Computed values

formula; space group; method; atomic volume [Å³ per atom]; experimental value
PbCuAsS3; Pmn21; r²SCAN-L; 23.2; volume 22.49 Å³/atom (diffraction)
disodium ditungstate; Cmce, orthorhombic; r²SCAN+D3; 14.1; volume 14.36 Å³/atom (diffraction)
RhSb3; Im-3; r²SCAN+D3; 24.8; volume 24.59 Å³/atom (diffraction)
yttrium tetraboride; P4/mbm, tetragonal; r²SCAN+rVV10; 10.1; volume 10.16 Å³/atom (diffraction)
SrTa2O6; Pnma; HSEsol; 12.9; volume 13.12 Å³/atom (diffraction)
TaNi₃; P2₁/m, monoclinic; rVV10; 12.6; TaNi3 (Pmmn): volume 12.22 Å³/atom (diffraction)
thenardite-type silver(I) sulfate; -; DFT-HSE06; 14.2; volume 13.40 Å³/atom (diffraction)
hexagonal Pd₂Ge; P6̄2m, hexagonal; vdW-DF-cx; 14.8; -
Bi₃(TeO₆)(BO₃); P6₃, hexagonal; AM05; 14.1; volume 13.97 Å³/atom (293 K, diffraction)
zirconium(IV) chloride; P2/c, monoclinic; optB88-vdW; 27.4; volume 27.82 Å³/atom (diffraction)
CeCo3B2; P6/mmm; DFT-PBEsol; 10.7; volume 11.23 Å³/atom (diffraction)
pyrochlore Sn₂Ta₂O₇; -; MS2; 13.6; volume 13.04 Å³/atom (diffraction)
Ca₃Al₂Si₃O₁₂; Ia3̄d, cubic; r²SCAN+rVV10; 10.3; volume 10.38 Å³/atom (156 K, diffraction)
α-sodium iridate; -; DFT-PBEsol; 11.3; -
niobium(V) iodide; P1̄, triclinic; DFT-PBE; 46.5; volume 37.95 Å³/atom (diffraction)
RbPb₂Br₅; I4/mcm, tetragonal; vdW-DF3-opt2; 31.6; volume 32.05 Å³/atom (diffraction)